Computed values

| formula | space group | observed | method | remark | result |
|---|---|---|---|---|---|
| AuHf12Sn3O32 | P1 | - | r2SCAN | the magnetic order is undecided | net moment 0.0 μB per atom |
| CoSnF6 | R-3 | volume 13.65 Å³/atom (diffraction) | r2SCAN+rVV10 | - | volume 13 Å³ per atom |
| Nb3 Tc1 | P4/mmm, no. 123 | - | r2SCAN | - | energy of formation -0.2 eV per atom |
| La2MgO4 | Cmce | - | HSE06 (on a learned potential's structures, which DFT didn't relax again where its forces were small, with any size correction from that potential's own relaxations, and in HSE06's lattice) | - | migration barrier for interstitial Cu along the easiest path, by HSE06 0.184 eV |